DFT results

## CaMnBi$_2$ intermetallic (space group P4/nmm, tetragonal), (110) in-plane biaxial strain of -2%
PBEsol results
DOS within ~0.2 eV of E$_F$: 0.380 states/eV per atom
largest local magnetic moment (spin contribution): 3.576 μ_B
E(ε) − E(0): 7.278 meV/atom
⟨σ$_∥$⟩ (tension positive): -2.082 GPa
experiment: unstrained CaMnBi2 (P4/nmm): ordered moment 3.68 μB (single crystal, for Mn, 50 K, single-crystal neutron diffraction)

## SnGeSi14 (space group P-42m)
PBE results
harmonic average of the effective mass of holes over crystal directions: 0.208 m0

## cubic perovskite PbMoO$_3$ (space group Pm$\bar{3}$m, cubic), 2 GPa
r²SCAN+rVV10 results
cell volume per atom: 12.6 Å³/atom

## ordered PbS$_{0.25}$Se$_{0.25}$Te$_{0.5}$ (space group C2/m, monoclinic), +1.5% [100] uniaxial strain
LDA results
a: 14.65 Å
b lattice parameter: 4.335 Å
c-axis lattice parameter: 7.530 Å
crystallographic density D$_x$: 8.428 g/cm^3
mean NN distance: 3.027 Å
shortest bond length from S to its first coordination sphere: 2.964 Å

## WOTe (space group P$\bar{6}$m2, hexagonal)
rev-vdW-DF2 results
crystallographic density D$_x$: 10.43 g/cm^3
mean NN distance: 2.430 Å
a: 3.125 Å
c-axis lattice parameter: 12.33 Å
average nearest-neighbor distance at the 3-coordinate Te site: 2.708 Å

## carbon (C), 2D form, +4.8% in-plane uniaxial strain perpendicular to the shortest lattice vector, other dimensions fixed
PBEsol results
mean NN distance: 1.441 Å
separation of the outermost nuclei along the surface normal: 0.000 Å
shortest bond length from C to its first coordination sphere: 1.441 Å
longest C bond length in the first coordination shell: 1.483 Å

## Sc3InN4 (space group C2/m)
r²SCAN results
ΔE$_f$: -1.60 eV per atom

## rhombohedral ScCuO$_2$, 3 GPa
r²SCAN results
electron band mass: 0.68 m0

## ordered Si$_{1.25}$Ge$_{1.75}$N$_4$ (space group P1, triclinic)
HSE06@PBE results
calculated smallest valence-to-conduction band gap at the same k-point: 4.889 eV

## ScIn$_2$GaO$_6$ (scandium indium gallium oxide) (space group R3, rhombohedral), +2% [1$\bar{1}$00] uniaxial strain
PBEsol results
E(ε) − E(0): 2.763 meV/atom
uniaxial stress σ (positive in tension): 3.925 GPa

## Rb$_3$NbO$_8$ (rubidium niobium oxide) (space group I$\bar{4}$2m, tetragonal), lattice parameters set to K$_3$NbO$_8$ values
HSE06@PBE results
calculated smallest valence-to-conduction band gap at the same k-point: 5.369 eV

## TaSnS$_2$Te$_2$ (space group Imm2, orthorhombic)
SevenNet-l3i5 (machine-learned potential) results
remark: doubtful: it relaxed to a cell whose proportions differ from the given one's by over 8%
incompressibility: 8 GPa

## Ag (space group Fm-3m), at 3 GPa
PBEsol results
a: 4.021 Å
crystallographic density D$_x$: 11.02 g/cm^3
mean NN distance: 2.843 Å
shortest bond length from Ag to its first coordination sphere: 2.843 Å
longest Ag bond length in the first coordination shell: 2.843 Å
volume change: -2.333 %
experiment: Ag (cubic close-packed, Fm-3m) at ambient pressure: density 10.5 g/cm³; Ag (fcc, Fm-3m) at ambient pressure: a = 4.086 Å (298 K)

## Ti$_3$V$_3$Al$_2$C$_4$ (titanium vanadium aluminum carbide) (space group P3m1, trigonal), lattice parameters set to Ti$_3$Nb$_3$Al$_2$C$_4$ values
PBE results
DOS within ~0.4 eV of E$_F$: 0.458 states/eV per atom

## Pd$_3$Si$_2$ (palladium silicide) (space group P$\bar{6}$m2, hexagonal)
PET-OMat-S (machine-learned potential) results
ΔE$_f$: -0.38 eV per atom

## Al3V3As8 (space group P-6)
PET-OMat-S (machine-learned potential) results
cell volume per atom: 24.8 Å³/atom

## cadmium titanate (CdTiO$_3$) (space group R3c, rhombohedral)
PBEsol results
remark: without LO-TO splitting
highest-frequency Γ mode without LO–TO splitting: 772 cm-1
experiment: CdTiO3 (R-3): highest zone-centre phonon 694 cm⁻¹ (powder, Raman spectroscopy)

## copper dialuminide (CuAl$_2$) (space group Fm$\bar{3}$m, cubic), lattice parameters set to PtAl$_2$ values
PBE results
DOS within ~0.2 eV of E$_F$: 0.311 states/eV per atom
mean magnitude of the group velocity on the Fermi surface: 10.91 10⁵ m/s
G$_{VRH}$: 43.81 GPa
Hill-averaged Young's modulus: 106.8 GPa
elastic stiffness constant C$_{11}$: 108.0 GPa
elastic stiffness constant C$_{12}$: 40.85 GPa
experiment: unstrained CuAl2 (I4/mcm): shear modulus 41.4 GPa (4.2 K, ultrasonic pulse-echo); unstrained CuAl2 (theta phase, I4/mcm): Young's modulus 109.9 GPa (4.2 K, pulse-echo-overlap ultrasound)

## RuPdGe2 (space group Pmc21)
optB88-vdW results
cell volume per atom: 15.9 Å³/atom

## In3GaAs3Sb (space group Amm2)
PBEsol results
calculated electronic band gap: 0.00 eV

## Y6ScInN8 (space group C2/m), +1.8% shear strain between [001] and [010]
PBE results
E(ε) − E(0): 1.578 meV/atom
shear stress τ: 1.990 GPa

## RuCoAl$_2$ intermetallic (space group Fm$\bar{3}$m, cubic), -1.6% [111] uniaxial strain
PET-OMat-S (machine-learned potential) results
cell volume per atom: 12.5 Å³/atom

## WVSe$_4$ (tungsten vanadium selenide) (space group P2$_1$/c, monoclinic), ferromagnetic configuration
RPBE results
DOS within ~0.4 eV of E$_F$: 0.568 states/eV per atom
spin polarization near the Fermi level: -2.43 %
largest local magnetic moment (spin contribution): 1.295 μ_B

## ordered In$_{0.4}$Ga$_{0.2}$Al$_{0.4}$As (space group R3m, rhombohedral)
PBEsol results
a: 4.129 Å
c-axis lattice parameter: 50.62 Å
crystallographic density D$_x$: 4.851 g/cm^3
mean NN distance: 2.487 Å
shortest bond length from Ga to its first coordination sphere: 2.443 Å
longest Ga bond length in the first coordination shell: 2.505 Å

## In$_2$Ga$_3$ScN$_6$ (indium gallium scandium nitride) (space group P3m1, trigonal), lattice parameters set to In$_2$Ga$_3$AlN$_6$ values
RPBE results
harmonic average of the effective mass of holes over crystal directions: 0.593 m0

## Ga2BP3 (space group Imm2)
PBEsol results
remark: doubtful
mean high-frequency relative permittivity: 10.86
zero-frequency electronic refractive index (directional average): 3.295

## InGaAl2Sb4 (space group P1), P1 order with 50% unlike pairs
PBEsol results
total energy with respect to the Cm configuration with 46% unlike-atom pairs: 0.849 meV/atom

## ordered SnZr$_{0.5}$Ti$_{0.5}$O$_3$ (space group R3m, rhombohedral)
MACE-MPA-0 (machine-learned potential) results
remark: without LO-TO splitting
highest-frequency Γ mode without LO–TO splitting: 729 cm-1

## MgZnSiGeO6 (space group R3), +3% biaxial strain in the (0001) plane, other dimensions held
r²SCAN results
electron band mass: 0.31 m0

## ordered Ga$_{0.5}$Al$_{0.5}$As$_{0.5}$Sb$_{0.5}$ (space group R3m, rhombohedral)
SevenNet-l3i5+D3(BJ) (machine-learned potential) results
G$_{VRH}$: 25.52 GPa
Hill-averaged Young's modulus: 67.41 GPa
elastic stiffness constant C$_{11}$: 101.4 GPa
elastic stiffness constant C$_{12}$: 47.52 GPa
elastic stiffness constant C$_{13}$: 39.84 GPa
elastic stiffness constant C$_{33}$: 106.8 GPa

## spinel copper(II) gallate
LDA+U results
net magnetization: 0.14 Bohr magnetons per atom

## Sr2NdIn (space group Fm-3m)
PET-OMat-S (machine-learned potential) results
cell volume per atom: 37.7 Å³/atom